Compound, Space group, System, Method, Remark, WF [eV], observed
WC-type molybdenum phosphide, -, "(11-20)-oriented surface, 9.6-Å-thick slab", GGA-PBEsol, -, 4.61, -
MoTaCN, P-6m2, "(11-20)-oriented surface, 4.4-Å-thick slab", r²SCAN, -, 4.02, -
Ag, Fm-3m, "(111) surface, 7.0 Å film", GGA-PBE, -, 4.46, "work function 4.5 eV (single crystal, (111) face, 298 K, UPS secondary electron cutoff)"
AgW4, Fmmm, "(0 1 0)-oriented surface, 6.7-Å-thick slab", GGA-PBE, -, 4.77, -
GeSb2Se4, -, "neutral missing Ge atom (v_Ge) in a sheet, 28-atom simulation cell", optB88-vdW, doubtful, 4.99, -
ordered Ti0.5Zr0.5N, P4/mmm, "(1 1 0)-oriented surface, 11.0-Å-thick slab", r²SCAN, -, 2.30, -
VCrCl6, R3, "sheet, 1 layer", rev-vdW-DF2, -, 6.06, -
B20 NiSi, P213, "(001) surface, 4.5 Å film", GGA-PBE, -, 4.69, NiSi (Pnma): work function 4.7 eV
sulfur, Cmmm, "(0 0 1)-oriented surface, 15.5-Å-thick slab", LDA, -, 5.18, S (Fddd): work function 5.4 eV
IrNbSi, Pnma, "(1 0 0)-oriented surface, 6.4-Å-thick slab", PW91, -, 4.63, -
TiTaSi2, -, "(100)-oriented slab, roughly 10 angstroms thick, using the ordered phase's crystallographic axes, outermost titanium atoms replaced by zirconium", PBE+rVV10L, -, 3.96, -
CoNiSi2, -, "(110) film, about 9 Å thick ({110} on the underlying tetragonal axes)", r²SCAN, -, 4.95, -
NbWSe4, C2/m, "sheet, 2 layers", rev-vdW-DF2, -, 5.54, -
PtSTe, P3m1, "(11-20)-oriented surface, 9.6-Å-thick slab", r²SCAN, -, 5.16, -
C, -, "N substituting for C in a sheet, under +1.5% of biaxial strain in its plane, 3.12% N", GGA-PBE, -, 3.60, -
WReS3Te, P21/m, "sheet, 2 layers", rVV10, -, 4.06, -
yttrium tetraboride, P4/mbm, "(1 0 0)-oriented surface, 3.5-Å-thick slab", r²SCAN, -, 3.52, "YB4 (phase not stated): work function 3.45 eV (1890 K, effective work function, approximate, thermionic emission)"
RuCoSi4, C2/m, "(110) surface, 3.6 Å film", GGA-PBEsol, -, 4.68, -
NiAs-type SnIr, P63/mmc, "(10-10)-oriented surface, 6.9-Å-thick slab", GGA-PBE, -, 4.37, -
rocksalt vanadium carbide, -, "(0 0 1)-oriented surface, 18.8-Å-thick slab", GGA-PBE, -, 4.27, VC (Fm-3m): work function 3.85 eV (298 K)
BePdF6, R-3, "(11-20) surface, 7.2 Å film", LDA, -, 9.42, -
SnSeTe, -, "I incorporated on the Se sublattice (I_Se) in a sheet, 8.33% I-doped", GGA-PBE, doubtful, 5.24, -
orthorhombic iridium monosilicide, -, "(0 0 1)-oriented surface, 6.3-Å-thick slab", GGA-PBE, -, 4.89, IrSi (Pnma): work function 5.08 eV (photoemission in UHV)
Li2Si, R-3m, "(11-20)-oriented surface, 6.5-Å-thick slab", PBE+D3(BJ), -, 3.41, -
TiSSe, P-3m1, "ultrathin sheet, 4 layers thick", LDA, -, 6.22, -
W6C5, C2/m, "(0 1 0)-oriented surface, 9.1-Å-thick slab", GGA-PBE, -, 4.70, -
NiCoSi4, R-3m, "(11-20)-oriented surface, 7.6-Å-thick slab", GGA-PBEsol, -, 5.02, -
MoTi, -, "(001)-oriented slab, approx. thickness: 10 Å, orientation: {211} (parent cubic basis), substitution: Hf for outermost Ti", GGA-PBE, -, 3.32, -
Bi2Sb2S3Te3, -, "Pb incorporated on the Sb sublattice (Pb_Sb) (site 1 of 2) in a sheet, 1 out of 4", GGA-PBE, -, 5.53, -
ordered W0.5Mo0.5, Cmmm, "(0 1 0)-oriented surface, 11.2-Å-thick slab", GGA-PBEsol, -, 4.42, -
t-tellurium, -, "(0001)-oriented surface, 9.9-Å-thick slab", PBE+D3(BJ), -, 4.54, Te (P3121): work function 4.8 eV (approximate value)
MgGdGa, P-62m, "(10-10) surface, 18.8 Å film", GGA-PBEsol, -, 3.19, -